Q: What does r2SCAN meta-GGA give for wurtzite BP [P6_3mc, No. 186] (at p = 7.5 GPa)?
A: The atomic volume is 11.2 Å³ per atom.
In the lab, BP (F-43m) at ambient pressure shows a volume of 11.68 Å³/atom (diffraction).

Q: What does GW (G0W0 from PBE) give for stishovite (SiO2) [P42/mnm] (+3% uniaxial strain along [110])?
A: The theoretical band gap Eg is 7.60 eV.
In the lab, unstrained SiO2 (P42/mnm) shows an optical gap of 8.75 eV (single crystal, 290 K, optical absorption threshold).

Task: estimate the r2SCAN+SOC result for ThAu2 [P6/mmm, No. 191] (at p = 3 GPa).
Answer: atomic volume 22.1 Å³ per atom
As measured, ThAu2 (P6/mmm) at ambient pressure has a volume of 22.06 Å³/atom (diffraction).

Q: What does DFT (PBE) give for ZnAl2P2I2 [C2, No. 5] (ordering with C2 symmetry, 50% of pairs unlike)?
A: The lattice constant a is 8.029 angstrom, the lattice constant b is 11.60 angstrom, the cell length c is 5.803 angstrom, the ρ is 3.620 g/cc and the ⟨dNN⟩ is 2.439 angstrom.

Q: What does DFT-LDA give for Sr2N [R-3m, No. 166]?
A: The theoretical band gap Eg is 0.00 eV.

Q: What does PET-MAD-S 1.6 (machine-learned potential) give for ZrSi5C3Ge3 [P3m1] (remark: without LO-TO splitting)?
A: The highest-frequency Γ mode without LO–TO splitting is 853 1/cm.

Task: estimate the DFT-LDA result for ordered CdSe0.5Te0.5 [P3m1, No. 156] (at p = 8 GPa).
Answer: lattice constant a 4.216 angstrom, cell length c 6.959 angstrom, ρ 6.687 g/cc, ⟨dNN⟩ 2.553 angstrom, smallest first-neighbour distance of tellurium 2.651 angstrom and distance from Te to its farthest first-shell neighbor 2.674 angstrom

Q: What does PET-OMAD-S (machine-learned potential) give for PbTaGe2 [Pmm2, No. 25] (remark: without LO-TO splitting)?
A: The highest-frequency Γ mode without LO–TO splitting is 264 1/cm.

Task: estimate the DFT-LDA result for NbWTi2O8 [Immm, No. 71] (under uniaxial strain of +4.5% in the [100] direction).
Answer: theoretical band gap Eg 0.00 eV

Q: What does PET-MAD-S 1.6 (machine-learned potential) give for B82 Ni2In?
A: The atomic volume is 13.6 Å³ per atom.
Experimentally, it has a volume of 13.56 Å³/atom (diffraction).

Task: estimate the BLYP result for Ag2GaVTe4 [I-4, No. 82] (under uniaxial strain of +3% in the [001] direction).
Answer: atomic volume 33.7 Å³ per atom

Q: What does DFT (PBE) give for ordered In0.25Sc0.5Al0.25N [P3m1, No. 156]?
A: The ρ is 4.285 g/cc, the ⟨dNN⟩ is 2.039 angstrom, the lattice constant a is 3.448 angstrom, the cell length c is 21.66 angstrom and the average Sc-site bond length (4 nearest neighbors) is 2.092 angstrom.

Task: estimate the PET-MAD-S 1.6 (machine-learned potential) result for AgMgAuSn [F-43m, No. 216].
Answer: softest optical mode frequency at q = 0 (negative if unstable) 46.88 1/cm

Q: What does HSE06@PBE give for CaSrSn2O6 [P4/mmm]?
A: The theoretical band gap Eg is 3.33 eV.

Q: What does DFT (PBEsol) give for MgHgIn4S8 [F-43m] (+4.5% biaxial strain in the (110) plane, other dimensions held)?
A: The harmonic average of the effective mass of holes over crystal directions is 1.012 m₀, the ΔE vs. the undeformed cell is 41.57 meV atom⁻¹ and the mean in-plane stress σ∥ (positive = tensile) is 5.880 GPa.

Q: What does HSEsol give for GaS [R-3m, No. 166]?
A: The theoretical Eg^dir is 2.371 eV.
When GaS (3-layer polytype, R-3m) is measured, the band gap is 2.55 eV (film, room-temperature photoluminescence).

Q: What does DFT-LDA give for 2H-SiC ((0001) in-plane biaxial strain of +1.5%)?
A: The effective mass of electrons is 0.35 m₀.
In the lab, unstrained SiC (alpha, wurtzite, P63mc) shows an electron mass of 0.6 m_e (300 K).

Q: What does PET-MAD-S 1.6 (machine-learned potential) give for Ge2In2Te5 [P-3m1] (remark: doubtful: it includes the strain energy of another functional's geometry)?
A: The E_form is -0.23 eV atom⁻¹.

Q: What does DFT (PBE) give for Hg6SSe4Te [P3m1, No. 156]?
A: The softest optical mode frequency at q = 0 (negative if unstable) is 15.20 1/cm.

Q: What does PBE0@PBE give for a sheet of NaAlI4?
A: The EA is 3.48 eV.

Task: estimate the DFT (PBE) result for ZrNiGe2Si2 [F222, No. 22].
Answer: ρ 6.126 g/cc, ⟨dNN⟩ 2.687 angstrom, lattice constant a 5.056 angstrom, lattice constant b 8.206 angstrom, cell length c 9.183 angstrom and average Zr-site bond length (10 nearest neighbors) 2.778 angstrom

Task: estimate the revTPSS result for γ-Ge3N4 [Fd-3m].
Answer: theoretical band gap Eg 1.91 eV

Task: estimate the r2SCAN meta-GGA result for Nb3VC3Si [P3m1] (-2% uniaxial strain along [1-100]).
Answer: ⟨ε⊥⟩ 0.661 %

Task: estimate the PET-OMAD-S (machine-learned potential) result for Ti6BSi2 [P-62m, No. 189].
Answer: atomic volume 14.3 Å³ per atom
Measurements on Ti6BSi2 (P-62m) find a volume of 14.86 Å³/atom (diffraction).

Task: estimate the r2SCAN meta-GGA result for HfTiVN3 [I4mm, No. 107] ((001) in-plane biaxial strain of -1.2%).
Answer: atomic volume 9.9 Å³ per atom

Q: What does PBE+U give for Ba2Mn3O5 [C2/m, No. 12]?
A: The atomic volume is 15.5 Å³ per atom.

Task: estimate the PBEsol+U result for SrV2P4O14 [P-1, No. 2] (under uniaxial strain of +1.5% in the [010] direction).
Answer: maximum atom-resolved spin moment 1.510 μB

Q: What does DFT (PBEsol) give for AgO [P4_2/mmc, No. 131] (+1.5% (001) biaxial strain, out-of-plane dimension fixed)?
A: The electronic DOS in a window of about ±0.2 eV centered on the Fermi energy is 0.436 states/eV per atom, the mean Fermi velocity ⟨vF⟩ is 3.641 10⁵ m/s, the ΔE vs. the undeformed cell is 3.979 meV atom⁻¹ and the mean in-plane stress σ∥ (positive = tensile) is 3.252 GPa.

Q: What does PBE+D3(BJ) give for GaAl2Sb3 [I-4m2, No. 119]?
A: The theoretical band gap Eg is 0.80 eV.

Task: estimate the r2SCAN meta-GGA result for ordered LiAl0.5In0.5Te2 [I-4, No. 82].
Answer: atomic volume 31.7 Å³ per atom

Task: estimate the HSE06@PBE result for ordered Cd0.5Zn0.5Se0.5Te0.5 [Pmm2, No. 25] (+2% (001) biaxial strain, out-of-plane dimension fixed).
Answer: theoretical Eg^dir 1.426 eV

Task: estimate the DFT (PBE) result for B2 FeRh [Pm-3m, No. 221].
Answer: Debye temperature from elastic constants 394.6 K